Simulation summary

According to r2SCAN, a sheet of NbWS4 (remark: without LO-TO splitting) has a top optical phonon of 399 cm-1.
According to PET-OMAD-S (machine-learned potential), Zn7SeTe6 (R-3m) (remark: without LO-TO splitting) has a top optical phonon of 153 cm-1.
At the optB88-vdW level, CuLiFBr (#156) (remark: doubtful: it relaxed to a cell whose proportions differ from the given one's by over 8%; without LO-TO splitting) shows a top optical phonon of 527 cm-1.
At the SevenNet-l3i5+D3(BJ) (machine-learned potential) level, ordered InP₀.₅As₀.₅ (#115) (+2.25% shear strain between [001] and [100]) (remark: without LO-TO splitting) shows a top optical phonon of 321 cm-1.
At the SevenNet-0 (machine-learned potential) level, ordered W₀.₅Mo₀.₅N (#9) (remark: without LO-TO splitting) shows a top optical phonon of 701 cm-1.
According to PET-OMat-S+D3(BJ) (machine-learned potential), wurtzite cadmium telluride (remark: without LO-TO splitting) has a top optical phonon of 148 cm-1. Experiment gives CdTe (F-43m) a highest zone-centre phonon of 141 cm⁻¹ (Raman scattering).
According to EAM (force field), the Pt-Ag-Cu compound Pt₂AgCu₅ (#65) (remark: without LO-TO splitting) has a top optical phonon of 253 cm-1.
According to PBEsol, Hg3S2Se (P3m1) (remark: without LO-TO splitting) has a top optical phonon of 271 cm-1.
At the PBE level, SiGe₂C (#115) (+1.5% uniaxial strain along [100]) (remark: without LO-TO splitting) shows a top optical phonon of 546 cm-1.
According to PET-OMat-S (machine-learned potential), the Fe-Ni-Sn compound Fe₂NiSn (#40) (remark: without LO-TO splitting) has a top optical phonon of 267 cm-1.
At the SevenNet-0 (machine-learned potential) level, Ba₂PbSnO₆ (barium lead tin oxide) (#123) (remark: without LO-TO splitting) shows a top optical phonon of 640 cm-1.
According to PBE, the Ni-Pt compound NiPt₂ (#225) (remark: without LO-TO splitting) has a top optical phonon of 263 cm-1.
According to PET-OMat-S (machine-learned potential), InBAsSb (#160) (remark: without LO-TO splitting) has a top optical phonon of 656 cm-1.
At the EAM (force field) level, the Fe-Co-Ni compound Fe₁₄CoNi (#65) (remark: without LO-TO splitting) shows a top optical phonon of 319 cm-1.
According to PBE, O3-sodium cobalt oxide (#166) (remark: without LO-TO splitting) has a top optical phonon of 557 cm-1. Experiment gives NaCoO2 (R-3m) a highest zone-centre phonon of 586 cm⁻¹ (powder, Raman scattering).
According to SevenNet-l3i5 (machine-learned potential), RbLaSn₂O₆ (rubidium lanthanum tin oxide) (#121) (remark: without LO-TO splitting) has a top optical phonon of 669 cm-1.
At the LDA level, TiNbSi₂ (titanium niobium silicide) (#47) (+1.5% uniaxial strain along [010]) (remark: without LO-TO splitting) shows a top optical phonon of 403 cm-1.
At the PBE level, ordered MgS₀.₅Se₀.₅ (#156) (remark: without LO-TO splitting) shows a top optical phonon of 323 cm-1.
According to r2SCAN, LiAgF₂ (lithium silver fluoride) (#166) (remark: without LO-TO splitting) has a top optical phonon of 489 cm-1.
According to PBEsol, the Nb-Ni-Al compound NbNiAl₂ (#119) (+3% biaxial strain in the (001) plane) (remark: without LO-TO splitting) has a top optical phonon of 370 cm-1.
At the GFN1-xTB (tight binding) level, CSi₅N₈ (#82) (remark: without LO-TO splitting) shows a top optical phonon of 829 cm-1.
According to MACE-MPA-0 (machine-learned potential), platinum(II) sulfide (#131) (-1.5% biaxial strain in the (100) plane) (remark: without LO-TO splitting) has a top optical phonon of 414 cm-1.
According to GFN1-xTB (tight binding), fluorite-type cobalt disilicide (#225) (-1.2% biaxial strain in the (001) plane) (remark: without LO-TO splitting) has a top optical phonon of 347 cm-1.
At the PBEsol level, the W-Mo compound WMo₂ (#164) (+3.6% biaxial strain in the (0001) plane) (remark: without LO-TO splitting) shows a top optical phonon of 210 cm-1.
At the PET-OMat-S (machine-learned potential) level, ordered In₀.₅Al₀.₅Sb (#156) (remark: without LO-TO splitting) shows a top optical phonon of 290 cm-1.
At the PBEsol level, ordered TiSn₀.₅Ge₀.₅O₄ (#35) (on the lattice of Hf2SnGeO8) (remark: without LO-TO splitting) shows a top optical phonon of 688 cm-1.
According to PET-OMat-S (machine-learned potential), zirconium diboride (#191) (on the lattice of TaB2) (remark: without LO-TO splitting) has a top optical phonon of 829 cm-1.
At the revPBE level, B1 strontium telluride (remark: without LO-TO splitting) shows a top optical phonon of 104 cm-1.
According to PBE, Mg₂PbSSe₂ (#164) (remark: without LO-TO splitting) has a top optical phonon of 298 cm-1.
At the PET-OMAD-S (machine-learned potential) level, ZnBe₃S₂Se₂ (#139) (remark: without LO-TO splitting) shows a top optical phonon of 373 cm-1.
According to SevenNet-l3i5 (machine-learned potential), Pb₂NbRuO₆ (lead niobium ruthenium oxide) (#123) (remark: without LO-TO splitting) has a top optical phonon of 693 cm-1.
According to PET-OMat-S (machine-learned potential), HfNbMo₂C₂ (hafnium niobium molybdenum carbide) (#156) (remark: without LO-TO splitting) has a top optical phonon of 624 cm-1.